Computed values

AlPt (R-3m) by DFT-LDA -> density of states within about 0.2 eV of the Fermi level 0.270 states/eV per atom, mean Fermi velocity 9.685 10⁵ m/s
ordered NaCl0.5Br0.5 (R-3m) by PBE0@PBE -> computed band gap 6.09 eV
LaSb2FeO6 (R3) by PET-OMat-S (machine-learned potential) (remark: doubtful: it relaxed to a cell whose proportions differ from the given one's by over 8%) -> elastic constant C44 12.77 GPa, Poisson's ratio (Hill average) 0.363, longitudinal speed of sound in a polycrystal 4.130 km/s, transverse speed of sound in a polycrystal 1.915 km/s, elastic Debye temperature 247.0 K
Co3OsLa2 (P6_3/mmc) by DFT (PBE) -> net moment 0.00 μB per atom
NbTaLi2O6 (R-3), -1.5% uniaxial strain along [1-100] by DFT (PBE) -> mean transverse strain 0.325 %
Sn4Ag2HfCa (P4/mmm) by DFT (PBE) -> density of states within about 0.2 eV of the Fermi level 0.416 states/eV per atom
InTaS2Se2, sheet by DFT (PBE) (remark: doubtful) -> electron affinity 5.21 eV
NiYGe3 (Cmmm) by DFT (PBE) (remark: doubtful) -> density of states within about 0.2 eV of the Fermi level 0.294 states/eV per atom
Ag6Mg (I4/mmm), -0.5% uniaxial strain along [100] by DFT (PBEsol) -> density of states within about 0.2 eV of the Fermi level 0.281 states/eV per atom, energy relative to the unstrained cell 0.035 meV/atom, uniaxial stress, positive in tension -0.280 GPa
spinel MnO2 by DFT (PBE) -> largest spin moment on one atom 2.847 μB [expt.: MnO2 (P42/mnm): ordered moment = 2.34 μB (for Mn)]
HgZnSe2 (P63mc) by r2SCAN+D3(BJ) -> bulk modulus 58 GPa
FeLiTl2F6 (P-3m1) by PBE+U -> net moment 0.50 μB per atom
TiZrHf2N4 (Cm), +1.5% biaxial strain in the (010) plane by DFT (PBEsol) -> volume 11.2 Å³ per atom
ordered LiCl0.5I0.5 (R-3m), -3.6% biaxial strain in the (10-10) plane, other dimensions held by DFT-LDA -> lowest optical phonon at the zone centre (negative if imaginary) 92.96 cm⁻¹, mean electronic relative permittivity 4.120
ordered Sn0.5Ge0.5Te2 (Cmc2_1) by rev-vdW-DF2 -> lattice constant a 4.258 Å, lattice constant b 14.64 Å, lattice constant c 11.94 Å, density 6.264 g/cm³, mean distance to the nearest neighbour 2.814 Å, shortest distance from Sn to its first shell of neighbours 2.917 Å
TaLi5O5 (C2/m), -1.6% uniaxial strain along [100] by DFT (PBE) -> longest distance from Ta to its first shell of neighbours 2.020 Å, mean transverse strain 0.272 %
CuLaOS (P4/nmm), +1% biaxial strain in the (001) plane by DFT (PBEsol) -> volume 16.4 Å³ per atom [expt.: unstrained CuLaOS (P4/nmm): volume = 17.00 Å³/atom (diffraction)]
Ga2YBN4 (Pm), on the lattice of ScGa2BN4 by DFT (PBE) -> mean electron mass 0.30 electron masses
Ni (Fm-3m) by revPBE -> elastic Debye temperature 474.7 K [expt.: Debye temperature = 456 K (bulk)]
VN (P6_3/mmc) by DFT (PBEsol) -> density of states within about 0.2 eV of the Fermi level 0.394 states/eV per atom, mean Fermi velocity 2.752 10⁵ m/s, energy relative to the WC type structure 109.2 meV/atom
MoNb2O6 (P4_2/mnm) by PET-OMat-S (machine-learned potential) (remark: doubtful: it relaxed to a cell whose proportions differ from the given one's by over 8%; without LO-TO splitting) -> top optical phonon 661 cm⁻¹
alpha-WO3 (P4/nmm) by HSE06@PBE -> computed smallest direct gap 2.209 eV [expt.: WO3 (P21/c): smallest direct gap = 3.5 eV (direct optical gap, photoelectrochemical)]
C (Fd-3m), -1% biaxial strain in the (001) plane by DFT (PBE) -> static permittivity 5.8 [expt.: unstrained C (diamond, Fd-3m): static permittivity = 5.5]
Li2MnO2 (P-3m1) by DFT (PBEsol) -> lattice constant a 3.169 Å, lattice constant c 5.234 Å, density 3.678 g/cm³, mean distance to the nearest neighbour 1.997 Å [expt.: a = 3.195, c = 5.303 Å (diffraction)]